DFT results

According to DFT (PBE), HgMnTe<sub>2</sub> [P-4m2] (remark: not the ground state) has a density of 6.217 g/cm³, a mean distance to the nearest neighbour of 2.775 Å, a lattice constant a of 4.607 Å, a lattice constant c of 6.426 Å and a mean distance from the Mn site to its 4 nearest neighbours of 2.739 Å.
According to DFT (PBEsol), Pd<sub>2</sub>InAl<sub>3</sub> [Fmm2] (ε<sub>biax</sub> = -2% in the (100) plane) has a density of states within about 0.2 eV of the Fermi level of 0.392 states/eV per atom and a mean in-plane stress, positive in tension of -2.906 GPa.
According to DFT (PBE), TiCoPtAl [Pmmm] (-2.4% biaxial strain parallel to (001), zero out-of-plane strain) has a density of states within about 0.2 eV of the Fermi level of 0.738 states/eV per atom, a mean Fermi velocity of 3.177 10⁵ m/s, a spin polarisation near the Fermi level of 24.59 %, a largest spin moment on one atom of 0.789 μB, an energy relative to the unstrained cell of 23.66 meV/atom and a mean in-plane stress, positive in tension of -11.10 GPa.
At the DFT (PBE) level, cubic Ba<sub>2</sub>BiTaO<sub>6</sub> shows a density of 7.761 g/cm³, a mean distance to the nearest neighbour of 2.245 Å, a lattice constant a of 8.666 Å and a mean distance from the Ba site to its 12 nearest neighbours of 3.069 Å.
In experiments on unstrained BeO (P63mc), the volume is 6.90 Å³/atom (diffraction). At the Tersoff (force field) level, wurtzite BeO [P6<sub>3</sub>mc] (under uniaxial strain of +1% in the [11-20] direction) shows a volume of 7.5 Å³/atom.
At the DFT (PBEsol) level, SnGe<sub>2</sub>N<sub>4</sub> [R3m] (sheared by +3.6% between the [1-100] and [11-20] axes) shows a mean electron mass of 0.15 m_e.
At the DFT (PBEsol) level, YNbO<sub>4</sub> [P-1] shows a mean electron mass of 1.62 m_e.
At the MACE-MPA-0 (machine-learned potential) level, Sc2InGaO6 [R3] (-1.5% uniaxial strain along [11-20]) shows a volume of 11.7 Å³/atom.
At the DFT (PBEsol) level, ScInAl2O6 [P-3m1] (remark: without LO-TO splitting) shows a top optical phonon of 774 cm-1.
At the DFT (PBEsol) level, SnHfSiO<sub>6</sub> [P2] (external pressure of 3 GPa) shows a volume of 19.2 Å³/atom.
According to DFT (PBE), TiSiO<sub>4</sub> [Cmmm] has a lowest optical phonon at the zone centre (negative if imaginary) of 68.09 cm⁻¹.
According to LDA (VWN), Fe<sub>5</sub>Co<sub>3</sub>PtNi [Amm2] (ε<sub>biax</sub> = +2% in the (001) plane) has a net moment of 1.74 μB/atom.